{"formula": "rhombohedral SnS", "sg": "R3m", "measured": "SnS (orthorhombic, Pnma): density 5.22 g/cm³ (298 K)", "xc": "rev-vdW-DF2", "density [g/cm³]": 5.093, "mean distance to the nearest neighbour [Å]": 2.898, "lattice constant a [Å]": 4.112, "mean distance from the Sn site to its 3 nearest neighbours [Å]": 2.898}
{"formula": "orthorhombic HfWNb₂O₈", "sg": "Cmm2", "xc": "DFT-PBEsol", "density [g/cm³]": 7.962, "mean distance to the nearest neighbour [Å]": 2.001, "lattice constant a [Å]": 6.837, "lattice constant b [Å]": 6.913, "lattice constant c [Å]": 5.967, "mean distance from the Nb site to its 6 nearest neighbours [Å]": 2.048}
{"formula": "tetragonal Pb₂RuTaO₆", "sg": "P4/mmm", "xc": "DFT-PBEsol", "density [g/cm³]": 10.32, "mean distance to the nearest neighbour [Å]": 2.121, "lattice constant a [Å]": 4.003, "lattice constant c [Å]": 7.957, "mean distance from the Pb site to its 12 nearest neighbours [Å]": 2.832}
{"formula": "CrAsO4", "sg": "Cmcm", "xc": "DFT (r2SCAN)", "remark": "not the ground state", "density [g/cm³]": 4.740, "mean distance to the nearest neighbour [Å]": 1.739, "lattice constant a [Å]": 5.385, "lattice constant b [Å]": 8.072, "lattice constant c [Å]": 6.154, "mean distance from the As site to its 4 nearest neighbours [Å]": 1.706}
{"formula": "tetragonal NaCs₃BrICl₂", "sg": "P4/mmm", "xc": "DFT-PBEsol", "density [g/cm³]": 3.357, "mean distance to the nearest neighbour [Å]": 3.395, "lattice constant a [Å]": 7.139, "lattice constant c [Å]": 6.790, "mean distance from the Na site to its 6 nearest neighbours [Å]": 3.511}
{"formula": "rhombohedral CoNiSi₂Sb₂", "sg": "R3m", "xc": "DFT-PBE", "density [g/cm³]": 6.681, "mean distance to the nearest neighbour [Å]": 2.486, "lattice constant a [Å]": 4.268, "lattice constant c [Å]": 19.72, "mean distance from the Sb site to its 10 nearest neighbours [Å]": 2.804}
{"formula": "trigonal Au₅Ni₃Sn₈", "sg": "P3̄m1", "xc": "DFT-PBEsol", "density [g/cm³]": 10.98, "mean distance to the nearest neighbour [Å]": 2.641, "lattice constant a [Å]": 4.147, "lattice constant c [Å]": 21.43, "mean distance from the Ni site to its 8 nearest neighbours [Å]": 2.629}
{"formula": "zinc blende CdTe", "sg": "F4̄3m", "case": "uniaxially strained by +0.5% along [001]", "measured": "unstrained CdTe (F-43m): density 5.849 g/cm³", "xc": "DFT (r2SCAN)", "density [g/cm³]": 5.646, "mean distance to the nearest neighbour [Å]": 2.841, "shortest distance from Cd to its first shell of neighbours [Å]": 2.841, "longest distance from Cd to its first shell of neighbours [Å]": 2.841, "mean transverse strain [%]": -0.198}
{"formula": "VSiCSn", "sg": "P3m1", "xc": "DFT-PBEsol", "density [g/cm³]": 5.043, "mean distance to the nearest neighbour [Å]": 2.070, "lattice constant a [Å]": 3.324, "lattice constant c [Å]": 7.217, "mean distance from the V site to its 4 nearest neighbours [Å]": 2.597}
{"formula": "monoclinic WSiC₂", "sg": "Cm", "xc": "DFT-PBEsol", "density [g/cm³]": 8.503, "mean distance to the nearest neighbour [Å]": 1.908, "lattice constant a [Å]": 14.33, "lattice constant b [Å]": 3.095, "lattice constant c [Å]": 6.383, "β of the conventional cell [°]": 102.5}
{"formula": "trigonal Cu₄S₃Se", "sg": "P3m1", "xc": "DFT-PBE", "density [g/cm³]": 4.821, "mean distance to the nearest neighbour [Å]": 2.266, "lattice constant a [Å]": 3.691, "lattice constant c [Å]": 12.53, "mean distance from the Cu site to its 4 nearest neighbours [Å]": 2.294}
{"formula": "CsCl-type LuMg", "measured": "a = 3.727 Å (CsCl type, 298 K)", "xc": "DFT-PBE", "density [g/cm³]": 6.401, "mean distance to the nearest neighbour [Å]": 3.226, "lattice constant a [Å]": 3.725, "mean distance from the Mg site to its 8 nearest neighbours [Å]": 3.226}
{"formula": "trigonal CaMg₂As₂", "sg": "P3̄m1", "measured": "density 3.4 g/cm³ (Al2CaSi2 type, X-ray density), a = 4.34, c = 7.13 Å (Al2CaSi2 type, X-ray diffraction)", "xc": "DFT-PBEsol", "density [g/cm³]": 3.452, "mean distance to the nearest neighbour [Å]": 2.722, "lattice constant a [Å]": 4.338, "lattice constant c [Å]": 7.039, "mean distance from the As site to its 7 nearest neighbours [Å]": 2.828}
{"formula": "trigonal SnReS₃Se", "sg": "P3m1", "xc": "r2SCAN+D3(BJ)", "density [g/cm³]": 6.379, "mean distance to the nearest neighbour [Å]": 2.512, "lattice constant a [Å]": 3.454, "lattice constant c [Å]": 12.10, "mean distance from the Re site to its 6 nearest neighbours [Å]": 2.474}
{"formula": "HfZrNb2S8", "sg": "P2/m", "xc": "DFT-PBE", "density [g/cm³]": 5.190, "mean distance to the nearest neighbour [Å]": 2.594, "lattice constant a [Å]": 7.770, "lattice constant b [Å]": 3.881, "lattice constant c [Å]": 7.894, "β of the conventional cell [°]": 106.9}
{"formula": "ScGaAl2N4", "sg": "P3m1", "case": "P3m1 order with 30% unlike pairs", "xc": "DFT-PBEsol", "density [g/cm³]": 4.023, "mean distance to the nearest neighbour [Å]": 1.929, "lattice constant a [Å]": 3.215, "lattice constant c [Å]": 20.73}
{"formula": "rhombohedral In₅P₃As₂", "sg": "R3m", "xc": "DFT-PBE", "density [g/cm³]": 4.899, "mean distance to the nearest neighbour [Å]": 2.600, "lattice constant a [Å]": 4.278, "lattice constant c [Å]": 52.41, "mean distance from the In site to its 4 nearest neighbours [Å]": 2.620}
{"formula": "ZrAgSiAs", "sg": "P4/nmm", "xc": "DFT-PBEsol", "density [g/cm³]": 7.237, "mean distance to the nearest neighbour [Å]": 2.699, "lattice constant a [Å]": 3.732, "lattice constant c [Å]": 9.954, "mean distance from the Ag site to its 8 nearest neighbours [Å]": 2.709}
{"formula": "orthorhombic Li₂PtO₂", "sg": "Immm", "xc": "DFT-PBEsol", "density [g/cm³]": 7.713, "mean distance to the nearest neighbour [Å]": 1.952, "lattice constant a [Å]": 3.074, "lattice constant b [Å]": 3.801, "lattice constant c [Å]": 8.878, "mean distance from the Pt site to its 4 nearest neighbours [Å]": 2.035}
{"formula": "Sn2Ta2O7", "sg": "Fd-3m", "measured": "density 8.33 g/cm³ (sukulaite, synthetic), a = 10.475 Å (pyrochlore, powder)", "xc": "DFT-PBEsol", "density [g/cm³]": 7.919, "mean distance to the nearest neighbour [Å]": 2.074, "lattice constant a [Å]": 10.61, "mean distance from the Sn site to its 2 nearest neighbours [Å]": 2.296}
{"formula": "trigonal LaIn₂N₃", "sg": "P3̄m1", "case": "P3m1 chemical order, 33% hetero-pairs", "xc": "DFT-PBEsol", "density [g/cm³]": 7.973, "mean distance to the nearest neighbour [Å]": 2.408, "lattice constant a [Å]": 3.478, "lattice constant c [Å]": 16.33}
{"formula": "orthorhombic TiO₂", "sg": "Cmc2₁", "measured": "TiO2 (tetragonal 4/mmm): density 4250 kg/m³ (single crystal)", "xc": "DFT-PBE", "density [g/cm³]": 1.786, "mean distance to the nearest neighbour [Å]": 1.820, "lattice constant a [Å]": 5.947, "lattice constant b [Å]": 10.30, "lattice constant c [Å]": 9.698, "mean distance from the Ti site to its 4 nearest neighbours [Å]": 1.820}
{"formula": "tetragonal CdGeSe₂", "sg": "P4mm", "xc": "r2SCAN+rVV10", "density [g/cm³]": 5.961, "mean distance to the nearest neighbour [Å]": 2.721, "lattice constant a [Å]": 5.014, "lattice constant c [Å]": 3.800, "mean distance from the Ge site to its 4 nearest neighbours [Å]": 2.739}
{"formula": "orthorhombic TiAlB₄", "sg": "Pmmm", "xc": "DFT-PBE", "density [g/cm³]": 3.856, "mean distance to the nearest neighbour [Å]": 1.949, "lattice constant a [Å]": 3.024, "lattice constant b [Å]": 3.224, "lattice constant c [Å]": 5.215, "mean distance from the Ti site to its 12 nearest neighbours [Å]": 2.375}